Compound & Space group & Functional & Result & measured \\
\hline
Ti3Nb2Ge4 & Pnma & r2SCAN & field gradient Vzz (Nb) 3.15 ×10²¹ V/m²; field gradient's asymmetry (Nb) 0.53; quadrupole coupling size (Nb) 24.4 MHz; highest NQR line (Nb) 3.97 MHz & - \\
Sc7Bi & Fm-3m & r2SCAN & absorption of a small sphere in water (400 to 700 nm) 23 μm²/μm³; absorption of a small sphere in water (700 to 1350 nm) 5.8 μm²/μm³ & - \\
HgB12H12 & C2/c & r2SCAN & mean Bader charge (Hg) 0.87 e; mean Bader charge (B) 0.51 e; mean Bader charge (H) -0.58 e & - \\
POBr3 (phosphorus oxybromide) & Pnma & r2SCAN+rVV10 & field gradient Vzz (P) -6.49 ×10²¹ V/m²; field gradient's asymmetry (P) 0.04; field gradient Vzz (O) 7.47 ×10²¹ V/m²; field gradient's asymmetry (O) 0.07; quadrupole coupling size (O) 4.63 MHz; highest NQR line (O) 1.39 MHz & - \\
Ag8Zn4Bi & I4/mmm & r2SCAN & interband ε2 (0.5 eV) 104; interband ε2 (0.75 eV) 64; interband ε2 (1 eV) 40; interband ε2 (1.25 eV) 26; interband ε2 (1.5 eV) 23; interband ε2 (2 eV) 28 & - \\
Tl2Cu3CrF12 & C2/m & r2SCAN+U & site moments (Cr) 2.33 μB & - \\
Ca2(O2)Cl3 & C2/m & r2SCAN shifted to the HSE06 gap & refractive index at long wavelengths 1.64; electronic permittivity 2.69; refractive index at 589 nm 1.66; birefringence at long wavelengths 0.098; birefringence at 589 nm 0.104; Abbe number 48 & - \\
La6Ge2SiSe3 & C2/m & HSE06 & theoretical band gap 0.00 eV & - \\
CaNi2As2 & I4/mmm & r2SCAN & unscreened plasma energy of free electrons 4.84 eV; least unscreened plasma energy over polarisations 4.35 eV; lowest plasmon 2.81 eV; width of clear window above plasmon 0.00 eV; sunlight absorbed by an opaque piece 46 %; daylight through a 10 nm film 33 % & plasma energy = 4.34 eV (single crystal, in the basal plane, 300 K, ab-plane reflectance) \\
AgNpBr5 & C2/c & r2SCAN+U & mean Bader charge (Ag) 0.54 e; mean Bader charge (Np) 2.17 e; mean Bader charge (Br) -0.54 e & - \\
HoBi2O4I & P4/mmm & r2SCAN & electron mass (in the ab plane) 0.19 m_e; electron mass (along c) 0.47 m_e & - \\
AgUNbO6 & P-31c & r2SCAN & mean Bader basin volume (Ag) 18.9 Å³; mean Bader basin volume (U) 14.7 Å³; mean Bader basin volume (Nb) 9.3 Å³; mean Bader basin volume (O) 14.3 Å³ & - \\
La8As3Se4S & R-3m & r2SCAN+rVV10 & mean Bader charge (La) 1.60 e; mean Bader charge (As) -1.81 e; mean Bader charge (Se) -1.46 e; mean Bader charge (S) -1.55 e & - \\
CuInAl4Se8 & C2 & r2SCAN & electron density of states mass 0.24 m_e; effective density of conduction states at 300 K 3e+18 per cm³; distance to the next conduction band 1.11 eV; hole mass 4.9 m_e; hole density of states mass 10 m_e; effective density of valence states at 300 K 8e+20 per cm³ & - \\
Mg2Pt5In & Pbam & r2SCAN & electrons per atom (filled shells, Pt 5d) 9.2; band centre from the Fermi level (filled shells, Pt 5d) -3.04 eV; electrons per atom (filled shells, In 5s) 1.2; band centre from the Fermi level (filled shells, In 5s) -6.73 eV; electrons per atom (filled shells, In 5p) 2.5; band centre from the Fermi level (filled shells, In 5p) -3.88 eV & - \\
Ca2PdPt3Sb4 & P-4m2 & HSE06 & theoretical band gap 0.00 eV & - \\